Simulation summary

As measured, bulk SiO2 (P42/mnm) has an optical gap of 8.75 eV (single crystal, 290 K, optical absorption threshold). With DFT-LDA, we obtain for a (101)-oriented surface of alpha-cristobalite SiO$_2$ (8.0 Å thick film) a calculated lowest direct bandgap of 5.368 eV.